{"compound": "Mg2LaZn2", "space_group": "Fmmm", "method": "PBEsol", "N(E) within ~0.4 eV of EF [states/eV per atom]": 0.794}
{"compound": "Ga4Mn", "space_group": "Im-3m, No. 229", "system": "(111) biaxial strain, ε∥ = +2%, ε⊥ = 0", "method": "rVV10", "N(E) within ~0.4 eV of EF [states/eV per atom]": 0.419, "highest spin magnetic moment among all atomic sites [Bohr magnetons]": 1.200, "experiment": "unstrained Ga4Mn (cubic PtHg4 type, Im-3m): ordered moment = 0.8 μB (for Mn, 1.5 K, neutron powder diffraction)"}
{"compound": "ZrPd2Al", "space_group": "Immm", "method": "AM05", "N(E) within ~0.4 eV of EF [states/eV per atom]": 0.588}
{"compound": "Mg6Ni3RhCo2", "space_group": "Immm, No. 71", "system": "-1% biaxial strain parallel to (001)", "method": "HSE06", "N(E) within ~0.4 eV of EF [states/eV per atom]": 0.358, "E_strain [meV atom⁻¹]": 1.724, "mean in-plane stress (negative in compression) [GPa]": -2.227}
{"compound": "La3PSe2", "space_group": "C2/m, No. 12", "method": "r2SCAN", "N(E) within ~0.4 eV of EF [states/eV per atom]": 0.468}
{"compound": "Mn2LaGe2N", "space_group": "Cmmm, No. 65", "system": "+2% biaxial strain parallel to (001)", "method": "PBEsol", "N(E) within ~0.4 eV of EF [states/eV per atom]": 0.663, "highest Gamma-point phonon wavenumber of the calculated cell [cm⁻¹]": 484.8, "highest spin magnetic moment among all atomic sites [Bohr magnetons]": 2.215, "E_strain [meV atom⁻¹]": 9.585, "mean in-plane stress (negative in compression) [GPa]": 5.065}
{"compound": "CuNi3Mn2", "space_group": "P4/mmm, No. 123", "method": "LDA", "N(E) within ~0.4 eV of EF [states/eV per atom]": 1.034, "highest spin magnetic moment among all atomic sites [Bohr magnetons]": 2.393}
{"compound": "ordered MoS0.5Se1.5", "space_group": "C2/m, No. 12", "system": "lattice fixed to that of Zr2SSe3", "method": "rVV10", "N(E) within ~0.4 eV of EF [states/eV per atom]": 0.709, "spin polarization near EF [%]": 43.80, "highest spin magnetic moment among all atomic sites [Bohr magnetons]": 1.695}
{"compound": "SrMgPdGe2", "space_group": "F222", "method": "mBEEF", "N(E) within ~0.4 eV of EF [states/eV per atom]": 0.376}
{"compound": "Ni3CaSr2Si6", "space_group": "C2/m, No. 12", "method": "PBEsol", "N(E) within ~0.4 eV of EF [states/eV per atom]": 0.367, "highest Gamma-point phonon wavenumber of the calculated cell [cm⁻¹]": 364.0, "excess enthalpy over a mechanical mixture of R-3m SrNiSi2 and R-3m CaNiSi2 [meV atom⁻¹]": 4.305}
{"compound": "ZrTi2CuGa2", "space_group": "I4/mmm", "method": "r2SCAN+D3(BJ)-ATM", "N(E) within ~0.4 eV of EF [states/eV per atom]": 0.742}
{"compound": "InIr3V2", "space_group": "P4/mmm, No. 123", "method": "HSE06", "N(E) within ~0.4 eV of EF [states/eV per atom]": 0.694}
{"compound": "CaPd2Pb", "space_group": "Immm", "method": "PBEsol", "N(E) within ~0.4 eV of EF [states/eV per atom]": 0.478, "highest Gamma-point phonon wavenumber of the calculated cell [cm⁻¹]": 210.2}
{"compound": "V2WTaS8", "space_group": "Pmm2, No. 25", "system": "(010) biaxial strain, ε∥ = +2.4%, ε⊥ = 0", "method": "r2SCAN+D3(BJ)", "N(E) within ~0.4 eV of EF [states/eV per atom]": 0.279, "spin polarization near EF [%]": -29.16, "highest spin magnetic moment among all atomic sites [Bohr magnetons]": 1.340, "E_strain [meV atom⁻¹]": 15.93, "mean in-plane stress (negative in compression) [GPa]": 5.619}
{"compound": "PbSn2Ta9", "space_group": "C2/m, No. 12", "system": "-3.6% biaxial strain parallel to (100)", "method": "vdW-DF-cx", "N(E) within ~0.4 eV of EF [states/eV per atom]": 0.918}
{"compound": "Zn4Ru6SiGe", "space_group": "C2/m, No. 12", "method": "PBEsol", "N(E) within ~0.4 eV of EF [states/eV per atom]": 0.964, "GH [GPa]": 82.40, "modulus of elasticity (Hill average) [GPa]": 219.7, "highest Gamma-point phonon wavenumber of the calculated cell [cm⁻¹]": 370.3, "excess enthalpy over a mechanical mixture of Cmmm Ru3Zn2Si and Cmmm Ru3Zn2Ge [meV atom⁻¹]": 2.294, "ν_VRH": 0.333}
{"compound": "InAl2Ag3Zr6", "space_group": "Cmmm, No. 65", "method": "WC", "N(E) within ~0.4 eV of EF [states/eV per atom]": 0.772}
{"compound": "Sc2NS", "space_group": "R-3m", "method": "PBEsol", "N(E) within ~0.4 eV of EF [states/eV per atom]": 0.316, "highest Gamma-point phonon wavenumber of the calculated cell [cm⁻¹]": 451.9}
{"compound": "Al5In2N4As3", "space_group": "Cm, No. 8", "method": "r2SCAN", "N(E) within ~0.4 eV of EF [states/eV per atom]": 0.074}
{"compound": "Sb2GaP3", "space_group": "R3", "system": "on the lattice of In2GaP3", "method": "PBEsol", "N(E) within ~0.4 eV of EF [states/eV per atom]": 0.436}
{"compound": "CdFe3", "space_group": "Cmmm, No. 65", "method": "WC", "remark": "doubtful: the cells may differ in a second way, such as a distortion that only some of them made, so their differences needn't come from the stated change", "N(E) within ~0.4 eV of EF [states/eV per atom]": 0.847, "spin polarization near EF [%]": -44.77}
{"compound": "In7Sn2", "space_group": "P-31m", "method": "HSE06", "N(E) within ~0.4 eV of EF [states/eV per atom]": 0.408}
{"compound": "Sn4GaZnRh6", "space_group": "P6/mmm, No. 191", "method": "rMS-RPBEl", "N(E) within ~0.4 eV of EF [states/eV per atom]": 0.630}
{"compound": "Bi3Y3La3Te2Se", "space_group": "Cm, No. 8", "system": "at p = 3 GPa", "method": "HISS", "N(E) within ~0.4 eV of EF [states/eV per atom]": 0.361}